First-principles data

At the PET-OMat-S (machine-learned potential) level, monoclinic FeCo2Pt3 in C2/m shows a lowest optical phonon at the zone centre (negative if imaginary) of 84.10 cm⁻¹. According to vdW-DF2, TaReSi4 in C2/m has a density of states within about 0.2 eV of the Fermi level of 0.200 states/eV per atom. According to DFT-PBE, a neutral O vacancy (V_O) (site 3 of 3) in tetragonal Ba2YTi3O8 in P4/mmm (28-atom simulation cell, with respect to the elemental phases) has a formation energy of 5.30 eV. According to DFT-r2SCAN, the (11-20) facet of trigonal LiCuClBr in P3m1 (3.9 Å thick layer) has an electron affinity of 2.35 eV. At the DFT-PBE level, orthorhombic SnSi2CGe2 in Imm2 shows a volume of 19.8 Å³ per atom. At the Stillinger-Weber (force field) level, rhombohedral Cd5STe4 in R3m shows a volume of 32.0 Å³ per atom. At the DFT (LDA) level, the (111) facet of cubic Cs2SnCl6 in Fm-3m (11.5 Å thick layer) shows a calculated band gap of 2.59 eV. When bulk Cs2SnCl6 (cubic vacancy-ordered double perovskite, Fm-3m) is measured, the optical gap is 3.97 eV (powder, UV-visible reflectance/absorption). At the revPBE level, tetragonal Mg3ZnO4 in I4/mmm (remark: doubtful: it includes the strain energy of another functional's geometry) shows a formation energy of -2.19 eV per atom. According to DFT-PBE, rhombohedral In4AlGa3O12 in R3 (remark: doubtful: the cell and its end members may not have kept one structure) has an energy of mixing from InAlO3 and InGaO3 in the R3c structure of 3.568 meV/atom. At the rev-vdW-DF2 level, a sheet of ZnPS3 in C2/m (2 layers) shows a cleavage energy of 0.30 J/m². At the DFT-PBEsol level, an In atom occupying a Pd lattice site (In_Pd) (9-fold site) in tetragonal IrPd2NiGe2 in P4/nmm (doped with 12.5% indium) shows a density of states within about 0.4 eV of the Fermi level of 0.357 states/eV per atom. According to PBE+D3(BJ), trigonal WMoS3Te in P3m1 has a lattice constant a of 3.230 Å and a lattice constant c of 25.06 Å.